First-principles data

Cu2ZnSnSTe3 [P1] was studied in DFT (PBEsol), where its lattice constant a equals 5.902 Å, its lattice constant b equals 5.903 Å, its lattice constant c equals 7.180 Å, its density equals 5.882 g/cm³, its mean distance to the nearest neighbour equals 2.413 Å and its shortest distance from Cu to its first shell of neighbours equals 2.253 Å.
Within DFT (PBEsol), alpha-tantalum hemicarbide [P3̄m1, #164] (-1.2% biaxial strain parallel to (0001)) is found to have a lattice constant a of 3.060 Å, a lattice constant c of 4.959 Å, a density of 15.44 g/cm³, a mean distance to the nearest neighbour of 2.169 Å, a shortest distance from C to its first shell of neighbours of 2.169 Å and a longest distance from C to its first shell of neighbours of 2.169 Å. In experiments on unstrained Ta2C (P-3m1), a = 3.103, c = 4.938 Å (experimental value quoted from Bowman) and the density is 15.1 g/cm³ (298 K).
PbSiS₃ [R3c, #161] was studied in DFT (PBEsol), where its lattice constant a equals 6.598 Å, its lattice constant c equals 21.26 Å, its density equals 4.121 g/cm³, its mean distance to the nearest neighbour equals 2.217 Å, its shortest distance from S to its first shell of neighbours equals 2.047 Å and its longest distance from S to its first shell of neighbours equals 2.047 Å.
Within DFT (PBEsol), Sn₂Pb₂S₃Se [Pm, #6] is found to have a lattice constant a of 7.185 Å, a lattice constant b of 4.147 Å, a lattice constant c of 7.197 Å, a density of 6.793 g/cm³, a mean distance to the nearest neighbour of 2.879 Å and a β of the conventional cell of 109.5 °.